Computed values

We ran r2SCAN on hexagonal lanthanum oxysulfide (#164) (remark: without LO-TO splitting) and found that its ω_max(Γ) is 409 cm-1.
When rhombohedral Ca3MoO6 (#148) is calculated with HSE06 (remark: without LO-TO splitting), the ω_max(Γ) is 801 cm-1.
When monoclinic RbNa2CrO4 (#11) is calculated with r²SCAN+U (remark: without LO-TO splitting), the ω_max(Γ) is 848 cm-1.
When SrZn2O3 (Cmc21) is calculated with r2SCAN (remark: without LO-TO splitting), the ω_max(Γ) is 567 cm-1.
When monoclinic Ba(IO3)2 (barium iodate) (#15) is calculated with r²SCANh (remark: without LO-TO splitting), the ω_max(Γ) is 827 cm-1.
When rhombohedral Mn3WO6 (#148) is calculated with r²SCAN+U (remark: without LO-TO splitting), the ω_max(Γ) is 806 cm-1.
When orthorhombic Rb2VO3 (#64) is calculated with r²SCAN+U (remark: without LO-TO splitting), the ω_max(Γ) is 822 cm-1.
We ran r²SCAN+U on tetragonal spinel cobalt manganite (remark: without LO-TO splitting) and found that its ω_max(Γ) is 662 cm-1.
We ran r²SCAN+U on CuV2O6 (P-1) (remark: without LO-TO splitting) and found that its ω_max(Γ) is 972 cm-1.
We ran r²SCAN+U on CaLaCrTiO6 (Pc) (remark: without LO-TO splitting) and found that its ω_max(Γ) is 766 cm-1.
We ran HSE06 on X2-yttrium orthosilicate (#15) (remark: without LO-TO splitting) and found that its ω_max(Γ) is 998 cm-1. When Y2SiO5 (C2/c) is measured, the highest zone-centre phonon is 970.5 cm⁻¹ (infrared generalized ellipsometry).
When orthorhombic gadolinium aluminate is calculated with r2SCAN (remark: without LO-TO splitting), the ω_max(Γ) is 748 cm-1.
When triclinic Gd7Ti8O26 (#1) is calculated with r²SCAN+U (remark: without LO-TO splitting), the ω_max(Γ) is 817 cm-1.
When trigonal Th2N2S (#164) is calculated with r²SCANh (remark: without LO-TO splitting), the ω_max(Γ) is 511 cm-1.
When orthorhombic MgV2O5 (#63) is calculated with r²SCAN+U (remark: without LO-TO splitting), the ω_max(Γ) is 1023 cm-1. In the lab, it shows a highest zone-centre phonon of 1002 cm⁻¹ (Raman scattering).
When schafarzikite-type MgSb2O4 is calculated with r2SCAN (remark: without LO-TO splitting), the ω_max(Γ) is 751 cm-1.